Computed values

With r2SCAN+U, we obtain for KY2NiO5 (Immm) a largest atomic moment of 1.20 μB, a magnetisation of 0.10 T, a size of the spin polarisation at Fermi level of 100 % and a lead of parallel spins over the best other order of 23 meV per magnetic atom.
With DFT-r2SCAN, we obtain for Cu2In2TiS4 (P42/mcm) a formation energy of -0.73 eV/atom.
With r2SCAN+rVV10, we obtain for YInTe2 (R-3m) (remark: the crystal is unstable) an energy to give off solid Te of 0.73 eV per Te atom.
With DFT-r2SCAN, we obtain for YOs3B2 (P6/mmm) a magnetic moment of 0.00 μB/atom.
Calculations on YGaGe (P3m1) with the RPA on formation and cohesion (on PBEsol's orbitals) yield a formation energy by the RPA of -0.71 eV per atom and a cohesive energy by the RPA of 4.16 eV per atom.
Calculations on LiIn3I6 (Fm-3m) with r2SCAN+rVV10 yield a formation energy of -0.61 eV/atom.
Calculations on AuTl (P63/mmc) with DFT-r2SCAN yield a formation energy of 0.02 eV/atom.
Calculations on GdGaAl (P63/mmc) with DFT-PBE yield a magnetic moment of 0.00 μB/atom.
Calculations on RbSrF3 (Pm-3m) with DFT-HSE06 yield a computed band gap of 7.80 eV.
With DFT-r2SCAN, we obtain for SrMgTiO4 (Aem2) a density of 4.40 g/cm³, an energy above competing phases of 69 meV/atom and a cohesive energy of 6.04 eV/atom.
With DFT-r2SCAN, we obtain for NaRh2B2 (Fddd) a density of 5.95 g/cm³, an energy above competing phases of 1 meV/atom, a cohesive energy of 5.20 eV/atom and a states at Fermi level of 0.22 per eV per atom.
Calculations on rhombohedral CsGeBr3 (R3m) with DFT-HSE06 yield a computed least direct gap of 1.37 eV.
Calculations on Ni2FeO4 (Fd-3m) with DFT-r2SCAN yield a density of 5.73 g/cm³, an energy above competing phases of -8 meV/atom, a cohesive energy of 4.98 eV/atom and a states at Fermi level of 0.37 per eV per atom.
Calculations on LiSrTaO4 (P4/nmm) with DFT-r2SCAN yield a volume of 12.7 Å³/atom.
Calculations on Hg3AsS4Br (P63mc) with DD-r2SCANH with spin-orbit coupling yield an excess of the least direct gap over the band gap by DD-r2SCANH of 0.23 eV.
With DFT-r2SCAN, we obtain for WBe5 (F-43m) a formation energy of 0.16 eV/atom.
With DFT-r2SCAN, we obtain for La2Ga3Si (P6/mmm) a formation energy of -0.83 eV/atom.
With DFT-r2SCAN, we obtain for ZnTc2O6 (P42/mnm) a magnetic moment of 0.00 μB/atom.
With DFT-r2SCAN, we obtain for K2NiF4-type Sr2MnO4 a computed least direct gap of 1.20 eV.
Calculations on V3O5(OH) (Cm) (double counting: fixed, kelvin: 600) with PBEsol+DMFT at 600 K with a fixed double counting yield a magnetic ions' share of the states at the poorer edge of the gap by DMFT, taken as 0 if there is no gap or a wide band sets it of 0.0 %.
Calculations on Co2(PO4)F (I41/amd) with DFT-r2SCAN yield a magnetic moment of 0.00 μB/atom.
Calculations on RbAuBr4 (P21/c) with r2SCAN+rVV10 yield a volume of 32.6 Å³/atom. In experiments on it, the volume is 33.87 Å³/atom (diffraction).
With r2SCAN+rVV10, we obtain for EuMg2Bi2 (P-3m1) a volume of 30.8 Å³/atom. When it is measured, the volume is 30.90 Å³/atom (173 K, diffraction).
Calculations on NaGdBr4 (P-1) with r2SCAN+rVV10 yield a volume of 29.2 Å³/atom.